Computed values

EAM (force field) gives Pd5Au [No. 12] (remark: without LO-TO splitting) a highest optical phonon frequency at Γ of 200 cm^-1.
r2SCAN predicts that CaIrAu [Imma] has a lattice parameter a of 5.307 Å, a lattice parameter b of 5.638 Å, a lattice parameter c of 7.731 Å, a theoretical density of 12.33 g/cm^3, an average distance from each atom to its closest neighbor of 2.835 Å and an average distance from Au to its 12 nearest neighbors of 2.975 Å.
TM gives a film with its surfaces parallel to the (010) planes of CaMg5Sn6 (about 14 Å thick ({110} on the underlying tetragonal axes), with Ag for the outermost Mg) a calculated bandgap of 0.00 eV.
LDA gives the (001) face of Pt2Ni5 [No. 139] (12.0 Å film) an electron work function of 5.94 eV.
SOGGA predicts that Ba3Au3In6SiGe2 [No. 42] has a D(E) averaged from about 0.4 eV below to about 0.4 eV above E_F of 0.364 states/eV per atom.
rev-vdW-DF2 gives SiSbTe2S [P1] an electron effective mass of 0.16 m₀.
optPBE-vdW predicts that the (010) face of CdZn4S2Te3 [No. 8] (6.2 Å film) has an E_vac − E_VBM of 5.68 eV.
PBEsol gives CaAuBi2 [No. 129] a lowest optical phonon frequency at Γ (imaginary shown as negative) of 27.21 cm^-1.
B3LYP gives a substitutional gold impurity at the scandium site in YScO3 [No. 62] (1 in 8) a calculated widest band gap in the vicinity of the Fermi level of 2.363 eV, a calculated occupied-unoccupied gap of 1.881 eV, a net spin magnetization integrated over the cell of 2 Bohr magnetons and a maximum local spin moment of 0.922 Bohr magnetons. When YScO3 (phase not stated) is measured, the band gap is 5.8 eV (film, co-sputtered on Ge).
BEEF-vdW gives orthorhombic YVO3 a D(E) averaged from about 0.4 eV below to about 0.4 eV above E_F of 0.481 states/eV per atom, a spin polarization P close to the Fermi level of 99.71 % and a maximum local spin moment of 1.797 Bohr magnetons. When it is measured, the ordered moment is 1.72 μB (for V, at 10 K, by neutron diffraction, on a single crystal).
r²SCAN+rVV10 predicts that a substitutional scandium impurity at the magnesium site in MgVI4 [No. 166] (1 in 4) has a net spin magnetization integrated over the cell of 13 Bohr magnetons and a maximum local spin moment of 2.825 Bohr magnetons.
r2SCAN predicts that InAu [No. 221] has a volume per atom of 20.7 Å3/atom.
PBEsol predicts that Fe4Co4PtNi [No. 38] has a net spin moment of 1.75 μ_B/atom.
HSE06 gives YScGe4 [No. 13] a calculated bandgap of 0.00 eV.
PBEsol predicts that Hf2CoNi3Si4 [No. 115] has an E_f of -0.82 eV per atom.
HSE06 gives the (11-20) face of Ti4AuInC2 [No. 187] (4.6 Å film) a D(E) averaged from about 0.2 eV below to about 0.2 eV above E_F of 0.467 states/eV per atom.